First-principles data

HfCoAl5 (space group P4/mmm) by PBEsol → electronic DOS in a window of about ±0.2 eV centered on the Fermi energy 0.341 states/eV per atom
Ta2Co3Al (space group Cmmm) by SOGGA → electronic DOS in a window of about ±0.2 eV centered on the Fermi energy 0.957 states/eV per atom
Rh8Co (space group I4/mmm), at 4 GPa by r²SCAN → electronic DOS in a window of about ±0.2 eV centered on the Fermi energy 1.417 states/eV per atom, spin polarization around the Fermi energy 18.96 %
La4As2SbBi (space group P2/m), -2.4% uniaxial strain along [100] by PBEsol → electronic DOS in a window of about ±0.2 eV centered on the Fermi energy 0.173 states/eV per atom, E(ε) − E(0) 3.802 meV atom⁻¹, σ_uniaxial (tensile > 0) -1.558 GPa
CaInSn (space group P6_3/mmc) by PBEsol+D3(BJ)+SOC (remark: doubtful) → electronic DOS in a window of about ±0.2 eV centered on the Fermi energy 0.365 states/eV per atom
MnGa4 (space group Im-3m) by HSE06 (remark: not the ground state) → electronic DOS in a window of about ±0.2 eV centered on the Fermi energy 0.289 states/eV per atom, spin polarization around the Fermi energy 41.43 %, largest local spin magnetic moment μ_spin 1.827 μ_B; vs lab value: ordered moment 0.8 μB (cubic PtHg4 type, for Mn, 1.5 K, neutron powder diffraction)
WCoFe6 (space group Fmmm) by PBEsol (remark: doubtful) → electronic DOS in a window of about ±0.2 eV centered on the Fermi energy 1.368 states/eV per atom, spin polarization around the Fermi energy -16.15 %, largest local spin magnetic moment μ_spin 0.962 μ_B, E_MCA (positive: easy axis, negative: easy plane) 0.017 meV atom⁻¹, volumetric magnetocrystalline anisotropy Kmc (positive for easy axis, negative for easy plane) 0.252 MJ/m³, orbital moment of the most magnetic element 0.032 μ_B
Mo4Pd3Pt (space group Fmm2) by PBEsol → electronic DOS in a window of about ±0.2 eV centered on the Fermi energy 0.824 states/eV per atom
Ir2Co7Ni (space group P3m1), at 10 GPa by r²SCAN → electronic DOS in a window of about ±0.2 eV centered on the Fermi energy 0.767 states/eV per atom, spin polarization around the Fermi energy -37.33 %, largest local spin magnetic moment μ_spin 1.970 μ_B
ScRhGe (space group P-62m), -1.6% uniaxial strain along [11-20] by vdW-DF2 → electronic DOS in a window of about ±0.2 eV centered on the Fermi energy 0.406 states/eV per atom
L10 AuCu (space group P4/mmm), +1.6% uniaxial strain along [110] by WC → electronic DOS in a window of about ±0.2 eV centered on the Fermi energy 0.304 states/eV per atom, E(ε) − E(0) 0.910 meV atom⁻¹, σ_uniaxial (tensile > 0) 0.583 GPa
trinickel aluminide (space group I4/mmm) by optB86b-vdW (remark: doubtful: the average over energy may be far from the value at the Fermi level itself, and can even change the other way) → electronic DOS in a window of about ±0.2 eV centered on the Fermi energy 1.275 states/eV per atom
Cr4Mg (space group I4/m), on the lattice of Cr4Al by LDA → electronic DOS in a window of about ±0.2 eV centered on the Fermi energy 0.834 states/eV per atom
HfMnRhCo (space group F-43m) by r²SCAN → electronic DOS in a window of about ±0.2 eV centered on the Fermi energy 0.316 states/eV per atom, average electron speed at the Fermi level 4.746 10⁵ m/s, spin polarization around the Fermi energy 67.50 %, Hill-averaged shear modulus GH 68.88 GPa, modulus of elasticity (Hill average) 182.3 GPa, single-crystal elastic constant C11 229.0 GPa
BaSr2Ca3 (space group P4/mmm), -1% biaxial strain in the (100) plane by PBEsol → electronic DOS in a window of about ±0.2 eV centered on the Fermi energy 1.437 states/eV per atom, E(ε) − E(0) -0.104 meV atom⁻¹, ⟨σ∥⟩ (tension positive) -0.025 GPa
L12 VRh3, -0.8% biaxial strain in the (001) plane by LDA (remark: doubtful: the average over energy may be far from the value at the Fermi level itself, and can even change the other way) → electronic DOS in a window of about ±0.2 eV centered on the Fermi energy 0.606 states/eV per atom